1. Ga2Te5 [I4/m]: r2SCAN+rVV10, harmonic lowest optical phonon at Γ (negative if imaginary) by r2SCAN 67 cm⁻¹, highest phonon at Γ without the LO shift by r2SCAN 235 cm⁻¹, lowest phonon among the waves that double the cell (negative if imaginary) by r2SCAN 35 cm⁻¹, most imaginary phonon (negative, or 0 if there is none) by r2SCAN 0 cm⁻¹, top of the phonon spectrum by r2SCAN 242 cm⁻¹, mean phonon frequency by r2SCAN 116 cm⁻¹
2. SnWO₄ [#52]: r2SCAN, harmonic lowest optical phonon at Γ (negative if imaginary) by r2SCAN -10 cm⁻¹, highest phonon at Γ without the LO shift by r2SCAN 974 cm⁻¹, lowest phonon among the waves that double the cell (negative if imaginary) by r2SCAN 25 cm⁻¹, most imaginary phonon (negative, or 0 if there is none) by r2SCAN -10 cm⁻¹, top of the phonon spectrum by r2SCAN 974 cm⁻¹; vs observed: highest zone-centre phonon = 778 cm⁻¹ (powder, micro-Raman spectroscopy)
3. HfVSi [#139]: r2SCAN, harmonic lowest optical phonon at Γ (negative if imaginary) by r2SCAN 117 cm⁻¹, highest phonon at Γ without the LO shift by r2SCAN 382 cm⁻¹, lowest phonon among the waves that double the cell (negative if imaginary) by r2SCAN 75 cm⁻¹, most imaginary phonon (negative, or 0 if there is none) by r2SCAN 0 cm⁻¹, top of the phonon spectrum by r2SCAN 393 cm⁻¹, mean phonon frequency by r2SCAN 239 cm⁻¹
4. Ni₄Zn₃Si [#123]: r2SCAN, harmonic lowest optical phonon at Γ (negative if imaginary) by r2SCAN 88 cm⁻¹, highest phonon at Γ without the LO shift by r2SCAN 364 cm⁻¹, lowest phonon among the waves that double the cell (negative if imaginary) by r2SCAN 46 cm⁻¹, most imaginary phonon (negative, or 0 if there is none) by r2SCAN 0 cm⁻¹, top of the phonon spectrum by r2SCAN 433 cm⁻¹, mean phonon frequency by r2SCAN 196 cm⁻¹